{"compound": "In₄SbAs₃", "space_group": "P4̄3m", "method": "DFT (PBE)", "remark": "doubtful", "lowest Γ-point phonon frequency excluding acoustic modes (imaginary reported as negative) [cm⁻¹]": 44.76}
{"compound": "MnFe", "space_group": "P4/mmm", "method": "DFT (PBEsol)", "remark": "doubtful", "near-Fermi-level density of states (DOS, window half-width ≈ 0.2 eV) [states/eV per atom]": 1.503, "mean magnitude of the group velocity on the Fermi surface [10⁵ m/s]": 3.208}
{"compound": "Sc₃InN₄", "space_group": "Pm3̄m", "system": "under biaxial strain of -2.4% in the (001) plane, other dimensions fixed", "method": "CHGNet 0.3.0+D3(BJ) (machine-learned potential)", "energy difference ΔE with respect to the unstrained lattice [meV atom⁻¹]": 17.36, "avg. in-plane stress (+ = tension) [GPa]": -10.94}
{"compound": "RbKCa₂F₆", "space_group": "Fm3̄m", "system": "uniaxial [001] strain of +3%", "method": "WC", "remark": "doubtful", "harmonic average of the effective mass of holes over crystal directions [m₀]": 3.663}
{"compound": "orthorhombic tridymite (SiO₂)", "space_group": "C222₁", "method": "HSE06+D3(BJ)-ATM", "calculated bandgap [eV]": 7.36, "experiment": "SiO2 (phase not stated): band gap = 9.0 eV (indirect)"}
{"compound": "Si₅CGe₄", "space_group": "Imm2", "system": "under biaxial strain of +1% in the (001) plane", "method": "GFN1-xTB (tight binding)", "remark": "without LO-TO splitting", "maximum zone-center phonon frequency (no LO-TO splitting) [cm⁻¹]": 599}
{"compound": "RuPd₂Ni₃Si₃", "space_group": "Amm2", "system": "under biaxial strain of +3% in the (001) plane", "method": "r2SCAN meta-GGA", "near-Fermi-level density of states (DOS, window half-width ≈ 0.2 eV) [states/eV per atom]": 0.489}
{"compound": "TiNi₄Al", "space_group": "F4̄3m", "system": "under biaxial strain of -2.4% in the (001) plane", "method": "DFT-LDA", "near-Fermi-level density of states (DOS, window half-width ≈ 0.2 eV) [states/eV per atom]": 0.869}
{"compound": "AlCu", "space_group": "P4/mmm", "system": "under biaxial strain of +1% in the (110) plane", "method": "DFT (PBE)", "unit-cell edge length a [angstrom]": 2.868, "c [angstrom]": 3.321, "ρ [g/cc]": 5.503, "average nearest-neighbor distance [angstrom]": 2.609, "d_min(Cu–first shell) [angstrom]": 2.609, "maximum first-shell Cu–neighbour separation r_max [angstrom]": 2.868, "experiment": "unstrained AlCu (η, C2/m): density = 5.31 g/cm³"}
{"compound": "FeCo", "space_group": "Pm-3m", "method": "r2SCAN meta-GGA", "net magnetic moment μ [μB per atom]": 2.41, "experiment": "saturation moment per atom = 2.5 μB (ordered CsCl type, 298 K, atomically ordered, approximate value)"}
{"compound": "Ba2ZrTiO6", "space_group": "P4/mmm", "system": "+1.5% biaxial strain in the (001) plane, other dimensions held", "method": "DFT (PBE)", "average electron effective mass [m₀]": 0.68}
{"compound": "Nb₃VO₈", "space_group": "Cmmm", "system": "uniaxial [010] strain of -2%", "method": "DFT (PBEsol)", "remark": "not the ground state", "calculated bandgap [eV]": 0.00}
{"compound": "HgZn₄S₅", "space_group": "R3m", "system": "+1.2% shear, axes [0001] and [112̄0]", "method": "DFT (PBEsol)", "average nearest-neighbor distance [angstrom]": 2.336, "d_min(S–first shell) [angstrom]": 2.304, "maximum first-shell S–neighbour separation r_max [angstrom]": 2.503}
{"compound": "CuCrS2", "space_group": "R3m", "system": "+1% biaxial strain in the (0001) plane", "method": "DFT (PBEsol)", "maximum local spin moment [Bohr magnetons]": 2.831, "energy difference ΔE with respect to the unstrained lattice [meV atom⁻¹]": 1.408, "avg. in-plane stress (+ = tension) [GPa]": 1.581, "experiment": "unstrained CuCrS2 (R3m): ordered moment = 2.37 μB (for Cr, by neutron diffraction)"}
{"compound": "PtVSi", "space_group": "P6₃/mmc", "system": "under biaxial strain of +1.5% in the (0001) plane, other dimensions fixed", "method": "DFT (PBEsol)", "net magnetic moment μ [μB per atom]": 0.16}
{"compound": "WSSe", "space_group": "R3m", "method": "MACE-MPA-0+D3(BJ) (machine-learned potential)", "mean atomic volume [Å^3/atom]": 18.8}